Q: What does PBEsol give for LuTaO4 in P-4m2 (P = 4 GPa)?
A: The atomic volume is 11 Å³ per atom.
In the lab, LuTaO4 (P2/c) at ambient pressure shows a volume of 11.92 Å³/atom (diffraction).

Q: What does PET-OMat-S (machine-learned potential) give for Co2NBr in P3m1?
A: The atomic volume is 14 Å³ per atom.